Zr3Pd4Bi3As in I222 was studied in r2SCAN meta-GGA, where its ρ_calc equals 9.087 g cm⁻³, its mean NN distance equals 2.690 angstrom, its length of lattice vector a equals 6.375 angstrom, its b equals 6.520 angstrom, its cell parameter along the c axis equals 12.32 angstrom and its mean nearest-neighbour (NN) distance of arsenic for a coordination number of 4 equals 2.685 angstrom.
Within DFT-LDA, tetragonal CoCuAl2 in #123 (on the lattice of TiCuAl2) is found to have a DOS within ~0.2 eV of EF of 0.705 states/eV per atom, an average Fermi velocity of 4.082 10⁵ m/s and a largest local spin magnetic moment μ_spin of 0.000 μ_B.
Within MACE-MPA-0 (machine-learned potential), monoclinic Rb4HIBr2 in #10 is found to have an incompressibility of 13 GPa.
Within HSE06 hybrid DFT, ZnSiN2 in I-42d (at 10 GPa) is found to have a computed electronic band gap of 4.68 eV.
cubic Ni3Sb in #221 was studied in WC, where its DOS within ~0.2 eV of EF equals 0.901 states/eV per atom and its average Fermi velocity equals 2.719 10⁵ m/s.
orthorhombic Cs3Li2I5 in #44 was studied in DFT (PBEsol), where its lowest ω_opt(Γ) (< 0 if imaginary) equals 26.20 cm⁻¹, its average ε∞ equals 3.481 and its directionally averaged long-wavelength refractive index equals 1.866.
Within DFT (PBEsol), trigonal In2Ga2PAs3 in #156 (+1.2% uniaxial strain along [0001]) is found to have a ΔE vs. the undeformed cell of 1.335 meV/atom and a stress along the uniaxial loading direction (positive for tension) of 1.442 GPa.
Within HSE06 hybrid DFT, tetragonal CsKH2I4 in #97 (at 0.5 GPa) is found to have a computed electronic band gap of 4.73 eV.
cubic ZrWV4 in #216 was studied in HSE06 hybrid DFT, where its computed electronic band gap equals 0.00 eV.
Experimentally, W (Im-3m) has a product of resistivity and mean free path of 10.1 10⁻¹⁶ Ω m² (film, by Fuchs' model, Fuchs-Sondheimer fit of resistivity against thickness). Experimentally, unstrained W (Im-3m) has a plasma energy of 7 eV (infrared surface-wave interferometry) and a plasma energy of 6.41 eV (Drude fit by eye to infrared optical constants). cubic W in #229 (+1% uniaxial strain along [111]) was studied in TM, where its DOS within ~0.2 eV of EF equals 0.425 states/eV per atom, its average Fermi velocity equals 8.080 10⁵ m/s, its Drude ħω_p (rms average over x, y and z) equals 7.341 eV, its ab-plane unscreened plasma frequency equals 7.360 eV, its Drude ħω_p (c-axis component) equals 7.304 eV and its direction-averaged ρλ equals 8.923 10⁻¹⁶ Ω m².
Within SCAN+rVV10, rhombohedral HfGe4SiN8 in #160 is found to have a ΔEf of -0.48 eV/atom.
WSi in P213 was studied in DFT (PBEsol), where its VRH Poisson's ratio equals 0.259, its longitudinal sound speed in the polycrystalline material equals 6.000 km s⁻¹, its isotropic aggregate VS equals 3.424 km s⁻¹ and its Debye temperature from elastic constants equals 467.3 K.
As measured, unstrained Ru (P63/mmc) has a volume of 13.57 Å³/atom (diffraction). Within N12, hcp Ru (-1.5% uniaxial strain along [0001]) is found to have a volume of 13.3 Å³ per atom.
In2Ga2TeSeS2 in Cm was studied in HSE06+D3(BJ), where its incompressibility equals 33 GPa.
cubic TiNi2 in #227 (+1.6% uniaxial strain along [001], other dimensions held) was studied in EAM (force field), where its lowest ω_opt(Γ) (< 0 if imaginary) equals 81.53 cm⁻¹.
Within r2SCAN meta-GGA, V3Cr4W5 in Imm2 is found to have a ΔEf of 0.05 eV/atom.
hexagonal CrB2 in #194 was studied in HSE06 hybrid DFT, where its lowest ω_opt(Γ) (< 0 if imaginary) equals 164.2 cm⁻¹.
tetragonal Li2InGaSe4 in #82 (at 6 GPa) was studied in PBEsol+D3(BJ), where its volume equals 21.0 Å³ per atom.
Within SevenNet-0 (machine-learned potential), V2CGe in C2/m (remark: doubtful: the cell is unstable against strain in DFT) is found to have an isotropic shear modulus μ (Hill approximation) of 40.76 GPa, an aggregate Young's modulus Y (VRH) of 113.5 GPa, a VRH Poisson's ratio of 0.392, a longitudinal sound speed in the polycrystalline material of 5.972 km s⁻¹, an isotropic aggregate VS of 2.515 km s⁻¹ and a Debye temperature from elastic constants of 369.6 K.
In experiments on CdO (Fm-3m), the volume is 12.95 Å³/atom (diffraction). Within SevenNet-0 (machine-learned potential), wurtzite CdO in #186 (started as wurtzite) is found to have a volume of 17.0 Å³ per atom.
Within r2SCAN meta-GGA, orthorhombic NiAu2CuSn2 in #71 (+0.75% uniaxial strain along [001]) is found to have a largest Ni–ligand distance in the first coordination shell of 2.876 angstrom and an average Poisson strain of -0.302 %.
trigonal Bi2STeCl2 in #156 was studied in r²SCAN+D3(BJ)-ATM, where its harmonic mean of the directional hole effective masses equals 1.634 m₀.
orthorhombic Ta3Nb3Cd3Ag in #38 was studied in r2SCAN meta-GGA, where its DOS within ~0.4 eV of EF equals 0.575 states/eV per atom, its frequency of the highest optical mode at Γ in the computed cell equals 209.1 cm⁻¹ and its mixing energy relative to Ta6Cd3Ag and Nb6Cd3Ag in the Amm2 structure equals -1.867 meV/atom.
Within DFT (PBEsol), tetragonal MoPt3Cu2 in #123 is found to have an incompressibility of 244 GPa.
Within r²SCANh, orthorhombic Sr4SbCl5 in #71 is found to have a computed electronic band gap of 2.15 eV.
In3GaAl2N6 in P3m1 (+1.2% biaxial strain in the (0001) plane) was studied in r2SCAN meta-GGA, where its computed Eg^dir equals 0.886 eV.
Within r2SCAN meta-GGA, monoclinic Cs3KAg2P2 in #6 is found to have a computed Eg^dir of 1.251 eV.
rhombohedral Mg2SeTe in #166 was studied in DFT (PBEsol), where its harmonic mean of the directional hole effective masses equals 0.297 m₀, its isotropic shear modulus μ (Hill approximation) equals 37.43 GPa, its aggregate Young's modulus Y (VRH) equals 92.15 GPa, its elastic constant C11 equals 106.2 GPa and its elastic constant C12 equals 31.93 GPa.
Within r2SCAN meta-GGA, orthorhombic CuGaAl2 in #63 is found to have a DOS within ~0.2 eV of EF of 0.337 states/eV per atom.
Within DFT (PBEsol), Bi2ScO4F in C2/m is found to have an incompressibility of 109 GPa.
Within HSE06 hybrid DFT, RbSnH in P21/m (on the lattice of KSnH) is found to have a mean NN distance of 2.116 angstrom and a mean Rb-site bond distance (CN = 3) of 2.787 angstrom.
trigonal Hf2TiSe3Te3 in #156 (at 0.5 GPa) was studied in N12-SX, where its computed electronic band gap equals 0.00 eV.